DFT results

Formula; Symmetry; Case; Method; Remark; Result; experimental value
Cu2GePAs; P4mm; -; rSCAN; -; calculated energy gap 0.00 eV; -
Hf2P3I3; Pm; +2% biaxial strain in the (001) plane, other dimensions held; PBE+D3(BJ); -; "⟨d_NN⟩ 2.553 Å; shortest P–neighbor distance in the first coordination shell 2.208 Å; first-shell P bond distance (max.) 2.216 Å"; -
BaSrPt2O6; P-6m2; at 5 GPa; HSE03; -; calculated energy gap 3.08 eV; -
YGa2; P6/mmm; -; WC; -; mean atomic volume 20.3 Å^3/atom; volume 21.05 Å³/atom (diffraction)
Pb2ZrTiO6; P4/mmm; -; DFT (PBE); -; harmonic mean of the directional hole effective masses 0.439 m0; -
MgSnH3; Cmcm; at 8 GPa; DFT (PBEsol); -; "lattice parameter a 3.707 Å; lattice parameter b 11.89 Å; cell parameter along the c axis 4.686 Å; volumetric mass density 4.697 g cm⁻³; ⟨d_NN⟩ 1.963 Å; shortest Sn–neighbor distance in the first coordination shell 2.159 Å"; -
Li2PbO2; C2/c; -; PBE+rVV10L; -; calculated smallest direct gap 2.467 eV; -
B3N2As; Imm2; -; DFT (PBE); -; enthalpy of formation -0.21 eV per atom; -
InS; -; 2D sheet; DFT (PBE); -; calculated smallest direct gap 2.294 eV; -
Ta5MoC6; C2/m; +1.8% shear strain between [010] and [001]; DFT (PBEsol); -; "mean density of states in a window of roughly ±0.4 eV centred on E_F 0.345 states/eV per atom; strain-induced change in total energy 2.468 meV/atom; shear stress 4.029 GPa"; -
Hf2Ta2NbC5; R-3m; -; SevenNet-l3i5 (machine-learned potential); -; min. optical phonon freq. at Γ (imag. as negative) 73.00 cm^-1; -
CuAu-ordered Ga0.5Al0.5N; P-4m2; +2% biaxial strain in the (001) plane, other dimensions held; MACE-MPA-0+D3(BJ) (machine-learned potential); -; "strain-induced change in total energy 10.63 meV/atom; half-trace of the in-plane stress tensor (compression negative) 7.453 GPa"; -
Mg3Hf2O7; Cmc21; +4.5% biaxial strain in the (001) plane, other dimensions held; DFT (PBEsol); -; calculated smallest direct gap 3.537 eV; -
MgZnGe2O6; R3; -1.6% uniaxial strain along [11-20]; SevenNet-l3i5 (machine-learned potential); -; "strain-induced change in total energy 1.987 meV/atom; uniaxial stress (tension positive) -3.861 GPa"; -
GaSb3Se3Te3; P3m1; -; PBE+D3(BJ); -; enthalpy of formation -0.23 eV per atom; -
Sc2AlBN4; Cm; -; DFT (r2SCAN); -; calculated smallest direct gap 2.820 eV; -
τ-AlMn; P4/mmm; -; DFT (LDA); -; "mean density of states in a window of roughly ±0.2 eV centred on E_F 0.583 states/eV per atom; average electron speed at the Fermi level 4.475 10⁵ m/s; electron spin polarization in an energy window around E_F -38.80 %; maximum site-projected spin moment 2.183 Bohr magnetons"; AlMn (τ, P4/mmm): ordered moment 1.94 μB (for Mn)
ordered Si0.5Ge0.5O2; Cmmm; +1.5% uniaxial strain along [001]; RPBE; -; calculated energy gap 2.36 eV; -
ordered Hf0.25Ti0.75Si; Pm; +1.2% uniaxial strain along [001]; MACE-MPA-0 (machine-learned potential); -; mean atomic volume 15.5 Å^3/atom; -
Pb3CdSe4; C2/m; -1.5% biaxial strain in the (100) plane; DFT (PBEsol); -; "harmonic mean of the directional hole effective masses 0.177 m0; strain-induced change in total energy 2.836 meV/atom; half-trace of the in-plane stress tensor (compression negative) -1.099 GPa"; -
MgCd2Se3; P3m1; P3m1 order with 17% unlike pairs; DFT (LDA); doubtful: it includes the strain energy of another functional's geometry; energy relative to the P3m1 ordering with 33% unlike pairs -0.370 meV/atom; -
MgCd2Te3; P3m1; +1% biaxial strain in the (0001) plane; PET-OMat-S+D3(BJ) (machine-learned potential); -; "strain-induced change in total energy 1.314 meV/atom; half-trace of the in-plane stress tensor (compression negative) 0.617 GPa"; -
ordered In1.5Al0.5O3; R3; -2.4% uniaxial strain along [0001]; DFT (PBE); -; "strain-induced change in total energy 4.174 meV/atom; uniaxial stress (tension positive) -4.475 GPa"; -
Ag5CuSn2; Pm; +2.25% shear strain between [001] and [010]; DFT (PBEsol); -; "mean density of states in a window of roughly ±0.2 eV centred on E_F 0.262 states/eV per atom; strain-induced change in total energy 0.923 meV/atom; shear stress 0.779 GPa"; -
Cu3BiS3; P212121; -; DFT (PBE); -; mean atomic volume 19.8 Å^3/atom; volume 19.26 Å³/atom (diffraction)
Janus SnSSe; P3m1; +0.5% biaxial strain in the (0001) plane; PBE+D3(BJ); -; out-of-plane strain normal to (0001) -0.519 %; -
Ba3VMnO8; R3m; on the lattice of Sr3VMnO8; DFT (PBEsol); -; maximum site-projected spin moment 1.544 Bohr magnetons; -
Li2MgNb2O7; I4/mmm; -; MACE-MPA-0 (machine-learned potential); -; mean atomic volume 12.2 Å^3/atom; -
TaWSe4; P-3m1; -; DFT (PBE); -; mean density of states in a window of roughly ±0.4 eV centred on E_F 0.350 states/eV per atom; -
KYOS; Pmm2; -; DFT (PBEsol); -; static ε_r 6.8; -
cubic perovskite SrFeO3; Pm-3m; -; DFT (PBE); -; net spin moment 0.70 μB/atom; saturation moment per atom 0.7 μB (in a saturating field, 4 K, pulsed-field magnetization along [111])
NbWSe4; -; sheet, +1.5% biaxial strain in its plane; MACE-MPA-0 (machine-learned potential); -; "strain-induced change in total energy 6.478 meV/atom; average in-plane stress (tensile positive) 2.025 N/m"; -